Compound	Space group	Case	Functional	Remark	Result	experiment
Cu2ZnGeS2Se2	No. 42	at the lattice parameters of Cu2ZnSiS2Se2	r²SCAN	-	average nearest-neighbor distance 2.288 Å; ⟨d_NN⟩ (Ge site, 4-fold coordination) 2.314 Å	-
InZn2Sn	No. 225	-	PET-OMAD-S (machine-learned potential)	-	single-crystal elastic constant C11 48.21 GPa; single-crystal elastic constant C12 57.00 GPa; single-crystal elastic constant C44 1.79 GPa	-
ordered In0.25Ga0.75P0.25Sb0.75	No. 156	ε = +2% along [0001], all other strain components zero	GAM	-	ΔE vs. the undeformed cell 3.202 meV atom⁻¹; uniaxial tensile stress (negative in compression) 1.814 GPa	-
Ag2GaBS4	No. 82	-	DFT-LDA	-	single-crystal elastic constant C13 82.33 GPa; single-crystal elastic constant C33 113.7 GPa; single-crystal elastic constant C44 23.85 GPa; Hill-averaged Poisson ratio 0.380; aggregate compressional wave velocity V_P 5.120 km/s; transverse sound velocity v_t of the polycrystalline aggregate 2.253 km/s	-
CsK2Tl2H5	C2/m	-	GGA-PBEsol	-	ρ 4.840 g/cm³; average nearest-neighbor distance 2.593 Å; lattice parameter a 12.46 Å; b-axis length 4.023 Å; cell parameter along the c axis 9.796 Å; interaxial angle β in the conventional cell 119.2 degrees	-
Ir7Cd	No. 225	-	r²SCAN	-	ρ(300 K) 10 micro-ohm cm	-
N	No. 194	uniaxial strain ε = +1.5% along [11-20]	r2SCAN+rVV10	-	volume per atom 19 Å3/atom	-
MgTiGa2	No. 123	uniaxial strain ε = +0.8% along [001]	HSE	without LO-TO splitting	maximum zone-center phonon frequency (no LO-TO splitting) 328 1/cm	-
Cu3Al	No. 139	-	MACE-MPA-0 (machine-learned potential)	-	lowest zone-center optical phonon frequency (negative if imaginary) 138.9 1/cm	-
Ir	No. 139	-	DFT-LDA	-	volume per atom 14 Å3/atom	Ir (Fm-3m): volume 14.15 Å³/atom (diffraction)
LiKSSe4	No. 82	-	GGA-PBEsol	-	ΔE_f -0.3 eV/atom	-
SrPb4Se5	No. 71	-	PET-MAD-S 1.6 (machine-learned potential)	-	ΔE_f -1.0 eV/atom	-